{"compound": "Li₂NiO₂", "system": "(0001)-oriented film, thickness of about 10 Å, with substitution of the outermost Li by Cu", "method": "HSE06", "remark": "doubtful", "calculated band gap [eV]": 0.85}
{"compound": "(101̄0) IrV₃Zr₂ surface", "space_group": "#194", "system": "4.4 Å slab", "method": "PBEsol", "calculated band gap [eV]": 0.00}
{"compound": "(100) Co₂Fe₂Ni surface", "space_group": "#107", "system": "4.9 Å slab", "method": "r2SCAN", "calculated band gap [eV]": 0.00}
{"compound": "rhombohedral chromium(III) chloride", "space_group": "#148", "method": "HSE06", "calculated band gap [eV]": 3.60, "measured": "optical gap = 1.76 eV (single crystal, low-temperature absorbance)"}
{"compound": "(100) strontium hydride fluoride surface", "space_group": "#129", "system": "14.3 Å slab", "method": "LAK", "calculated band gap [eV]": 3.50}
{"compound": "Mg₃PdPt", "system": "(001)-oriented film, ~9 Å thick ({110} of the parent tetragonal lattice)", "method": "HSE12s", "calculated band gap [eV]": 0.00}
{"compound": "F₂KO₈RbSe₂", "space_group": "#1", "method": "HSE06", "calculated band gap [eV]": 5.28}
{"compound": "strontium cobalt tungstate", "space_group": "#87", "method": "HISS", "remark": "not the ground state", "calculated band gap [eV]": 3.50}
{"compound": "Mo₂NiRu₃", "space_group": "#187", "method": "HSE06", "calculated band gap [eV]": 0.00}
{"compound": "ScZnSn", "space_group": "Pnma", "system": "(001) surface, 12.3 Å film", "method": "r2SCAN", "calculated band gap [eV]": 0.00}
{"compound": "In2AlNAs2", "space_group": "I-4m2", "system": "(100) surface, 5.9 Å film", "method": "HSE06", "calculated band gap [eV]": 0.60}
{"compound": "(001) Ni₄P₂Ta surface", "space_group": "#136", "system": "5.2 Å slab", "method": "r²SCAN+rVV10", "calculated band gap [eV]": 0.00}